First-principles data

## Ta₃Ru₃GeSi₂ in P6̄2m
GGA-PBEsol results
incompressibility: 255 GPa

## BaSrGe₄Sb₄ in P2/m
GGA-PBEsol results
incompressibility: 46 GPa

## Ti8Ir2AgAu in I4/mmm
MACE-MPA-0 (machine-learned potential) results
incompressibility: 158 GPa

## NaAgAl₂Se₄ in I4̄
GGA-PBEsol results
incompressibility: 47 GPa

## SrRuNiSi₂ in I4̄m2
MACE-MPA-0 (machine-learned potential) results
incompressibility: 70 GPa

## Al₈P₅As₃ in Cm
GGA-PBEsol results
incompressibility: 81 GPa

## Nb₂Al₃Pt₃ in Pmmn
HSE06 hybrid DFT results
incompressibility: 187 GPa

## MnReIr₈ in P4/m
MACE-MPA-0 (machine-learned potential) results
incompressibility: 340 GPa

## La₂Au₄CuGa₃ in P4̄m2
HISS results
incompressibility: 101 GPa

## CrAg3Se4 in P-43m
PET-OMat-S (machine-learned potential) results
incompressibility: 19 GPa

## Fe₂Al₃ in I4/mmm
GGA-PBEsol results
incompressibility: 165 GPa

## Sc₂Pd₂Pb in P4/mbm
SevenNet-0 (machine-learned potential) results
incompressibility: 96 GPa

## Hf₂VS₄Se₂ in C2/m
rVV10 results
incompressibility: 37 GPa

## CrMo₃B₄ in Cm
PET-OMat-S (machine-learned potential) results
incompressibility: 286 GPa

## NaTl₂CrCl₆ in P3̄m1
GGA-PBEsol results
incompressibility: 11 GPa

## Ti₂Co₂In in P4/mbm
GGA-PBEsol results
incompressibility: 161 GPa

## Ba₂SrSnTe₄ in Amm2
PET-OMAD-S (machine-learned potential) results
incompressibility: 30 GPa

## RaMnSbF in P4/nmm
GGA-PBEsol results
remark: not the ground state
incompressibility: 44 GPa

## AuCu₃ in Pmmm
PET-OMat-S (machine-learned potential) results
incompressibility: 141 GPa
measured: AuCu3 (Pm-3m): bulk modulus 152 GPa

## Zn₂AlNO₂ in Cmc2₁
GGA-PBEsol results
incompressibility: 158 GPa

## CsTlCl2 in R3m
PET-OMat-S (machine-learned potential) results
incompressibility: 15 GPa

## Ca2PtAl3 in R-3m
HSE06 hybrid DFT results
incompressibility: 79 GPa

## Cd₂SnGeAs₄ in I4̄2m
PET-OMat-S (machine-learned potential) results
incompressibility: 49 GPa

## MnFeNi₅Ga in Amm2
r2SCAN meta-GGA results
remark: doubtful
incompressibility: 180 GPa

## W₅Ta₃Mo in Imm2
MACE-MPA-0 (machine-learned potential) results
incompressibility: 327 GPa

## Fe₅PtPd₄ in P4/mmm
GGA-PBEsol results
incompressibility: 203 GPa

## La₈Si₇Ge in Cm
PET-MAD-S 1.6 (machine-learned potential) results
incompressibility: 59 GPa

## BaGe₇As₁₂ in R3̄
SevenNet-l3i5 (machine-learned potential) results
incompressibility: 25 GPa

## NaAcPb₂S₄ in I4/mmm
PET-OMat-S (machine-learned potential) results
incompressibility: 48 GPa

## RhPdBi₄ in P4/mmm
r2SCAN meta-GGA results
incompressibility: 86 GPa

## Fe₆GaAl in P4/mmm
HSE06 hybrid DFT results
remark: doubtful: it relaxed to a cell whose proportions differ from the given one's by over 8%
incompressibility: 131 GPa

## Ca2MgSbBi in Cmc21
PET-OMat-S+D3(BJ) (machine-learned potential) results
incompressibility: 36 GPa